First-principles data

Task: estimate the DFT-PBEsol result for the Co-Ag-Al compound CoAgAl2 (space group P4/mmm, no. 123).
Answer: formation energy from the elements -0.36 eV atom⁻¹

Q: What does DFT (LDA) give for a sheet of cobalt iodide CoI2 (space group P-3m1, no. 164) (1 layer)?
A: The work function φ is 4.61 eV.

Q: What does DFT-PBEsol give for a (1 0 0)-oriented surface of Fe-Co compound Fe4Co (space group C2/m, no. 12) (6.9 Å film) (remark: doubtful)?
A: The nearest-neighbor distance averaged over all atoms is 2.316 Å, the distance between the top and bottom atomic planes of the slab is 5.997 Å and the shortest interatomic distance is 2.278 Å.

Q: What does DFT-HSE06 give for a (11-20)-oriented BP surface (space group R-3m, no. 166) (9.7 Å film)?
A: The VBM depth below vacuum is 5.81 eV.

Task: estimate the rVV10 result for neutral interstitial S in ordered Sn0.25Ge0.75S0.5Se0.5 (space group Pm, no. 6) (32-atom cell).
Answer: greatest distance moved by any host atom 0.744 Å

Task: estimate the DFT (LDA) result for a neutral vacant S site (site 1 of 7) in ordered WS1.75Se0.25 (space group P3m1, no. 156) (48-atom cell, from the pure elements) (remark: doubtful: it includes the strain energy of another functional's geometry).
Answer: energy of formation 3.64 eV

Q: What does PW91 give for an As dopant on a Si site in tantalum silicide TaSi2 (space group P3_212, no. 153) (1 in 18) (remark: doubtful: it includes the strain energy of another functional's geometry)?
A: The ΔE_sub is 0.58 eV.

Q: What does DFT-PBE give for ZrTa2C3 (space group Immm)?
A: The formation energy from the elements is -0.78 eV atom⁻¹.

Task: estimate the DFT-PBE result for pyrite-type OsS2 (space group Pa-3).
Answer: formation energy from the elements -0.37 eV atom⁻¹
As measured, it has a formation enthalpy of -35 kcal/mol (298 K).

Q: What does DFT-PBEsol give for a neutral Zn interstitial in Cd5Zn5S2Te8 (space group P1) (40-atom cell, from the pure elements)?
A: The energy of formation is 1.23 eV.

Task: estimate the DFT-PBEsol result for a neutral Ti vacancy (site 1 of 2) in HfZrTi2O8 (space group I-4) (24-atom cell).
Answer: total spin moment m_s of the cell 4 Bohr magnetons and max. atomic spin moment m_s 0.653 Bohr magnetons

Task: estimate the DFT (LDA) result for Sb2SeTe2 (space group R3m, no. 160).
Answer: m_e* 0.10 m0

Q: What does DFT-PBE give for a (1 1 0)-oriented surface of indium lithium oxide InLiO (space group P4/mmm, no. 123) (6.2 Å film)?
A: The E_surf is 0.47 J m-2.

Task: estimate the PW91 result for a (0 0 1)-oriented surface of osmium oxide OsO2 (space group P4_2/mnm, no. 136) (9.6 Å film).
Answer: work function φ 3.92 eV

Q: What does DFT-PBEsol give for a (0 0 1)-oriented anatase HfO2 surface (space group I4_1/amd, no. 141) (5.2 Å film)?
A: The E_surf is 1.36 J m-2.

Q: What does optB88-vdW give for a (1 1 0)-oriented face-centered cubic Pd surface (6.8 Å film)?
A: The work function φ is 5.02 eV.
Experiment gives it a work function of 5.2 eV ((110) face).

Q: What does HSE06@PBE give for a sheet of 2H-MoTe2 (space group P63/mmc) (1 layer)?
A: The CBM depth below vacuum is 3.32 eV.
Measurements on MoTe2 (P63/mmc) find an electron affinity of 4.14 eV (film, 5.6 nm, UPS valence edge combined with the Tauc gap).

Task: estimate the DFT-PBE result for a B dopant on a C site in Si5C (space group Imm2, no. 44) (20% B).
Answer: D(E) averaged from about 0.4 eV below to about 0.4 eV above E_F 0.083 states/eV per atom

Q: What does DFT-PBEsol give for a neutral vacant Hf site (site 2 of 2) in ordered Hf0.75Ti0.25C (space group C2/m, no. 12) (32-atom cell)?
A: The D(E) averaged from about 0.4 eV below to about 0.4 eV above E_F is 0.275 states/eV per atom.

Task: estimate the MACE-MPA-0 (machine-learned potential) result for the (010) surface of Li4SiGeO6 (space group Cm) (4.7 Å film).
Answer: E_surf 0.62 J m-2

Q: What does HSEsol give for the (11-20) surface of YAlO3 (space group R-3c) (10.5 Å film)?
A: The VBM depth below vacuum is 7.64 eV.

Task: estimate the PET-OMAD-S (machine-learned potential) result for Ru2GeSi (space group Pmn21).
Answer: volume per atom 13.8 Å³/atom

Task: estimate the DFT-HSE06 result for a sheet of MoSe2.
Answer: VBM depth below vacuum 5.70 eV

Task: estimate the HSE06@PBE result for a (11-20)-oriented Pb3SSeTe surface (space group P3m1, no. 156) (4.3 Å film).
Answer: VBM depth below vacuum 5.07 eV

Task: estimate the DFT-PBEsol result for a (10-10)-oriented surface of nickel cobalt sulfide NiCoS2 (space group P-3m1, no. 164) (8.7 Å film).
Answer: nearest-neighbor distance averaged over all atoms 2.241 Å, distance between the top and bottom atomic planes of the slab 7.571 Å and shortest interatomic distance 2.185 Å

Q: What does PET-MAD-S 1.6 (machine-learned potential) give for the (001) surface of ZrGe2 (space group Cmcm) (3.8 Å film)?
A: The E_surf is 1.25 J m-2.

Q: What does PET-OMat-S (machine-learned potential) give for the hafnium niobium tantalum silicide HfNbTa6Si8 (space group Amm2, no. 38)?
A: The speed of sound (shear waves, polycrystal) is 2.424 km/s and the Debye characteristic temperature from elastic data is 319.5 K.

Q: What does SevenNet-0+D3(BJ) (machine-learned potential) give for ordered Hf0.5Ti0.5NBr (space group P2_1/m, no. 11)?
A: The bulk modulus is 42 GPa.

Task: estimate the PET-OMAD-S (machine-learned potential) result for rock-salt CsCl (space group Fm-3m, no. 225).
Answer: formation energy from the elements -2.01 eV atom⁻¹
In experiments on CsCl (Pm-3m), the formation enthalpy is -443.04 kJ/mol (298 K).

Task: estimate the DFT-PBE result for Ge substituting for P (site 3 of 3) in In4P3As (space group Pm) (1 in 12).
Answer: lattice parameter a 7.005 Å, unit cell dimension b 4.230 Å, c 7.384 Å, ⟨d⟩ from the doped site to its 4 NNs 2.624 Å and relative change in volume per atom 0.794 %

Task: estimate the DFT (LDA) result for the (11-20) surface of InBNSb (space group R3m) (3.6 Å film) (remark: doubtful: it includes the strain energy of another functional's geometry).
Answer: E_surf 0.66 J m-2

Q: What does PBE+D3(BJ) give for a Se dopant on a S site (site 1 of 2) in tantalum sulfide TaS2 (space group R-3m, no. 166) (1 in 16)?
A: The D(E) averaged from about 0.4 eV below to about 0.4 eV above E_F is 0.437 states/eV per atom.